DFT results

Compound, Symmetry, Theory, Highest spin moment of any atom [μ_B], experiment
BiMnRb, "P4/nmm, tetragonal", rev-vdW-DF2, 3.893, "ordered moment 4.24 μB (for Mn, at 4.2 K, by neutron diffraction, on a powder)"
AgGdSe₂, "I4₁md, tetragonal", r2SCAN meta-GGA, 6.754, -